* olivine-type lithium cobalt(II) phosphate, +3% uniaxial strain parallel to [010]: SevenNet-0 (machine-learned potential) V/N 10 Å^3/atom [measured: unstrained LiCoPO4 (Pnma): volume = 10.12 Å³/atom (298 K, diffraction)]
* DyCdSrSbO6 (space group F-43m, cubic): SevenNet-0 (machine-learned potential) formation energy from the elements -2.1 eV/atom
* MnRh2O4 (space group Fd-3m): DFT (PBEsol) formation energy from the elements -1.0 eV/atom
* TiWTa4C6 (space group C2/m, monoclinic), +2.4% isotropic strain within the (100) plane: r2SCAN meta-GGA DOS near EF (about ±0.4 eV) 0.323 states/eV per atom, E_strain 23.82 meV atom⁻¹, average in-plane stress (σxx + σyy)/2 (tensile > 0) 14.40 GPa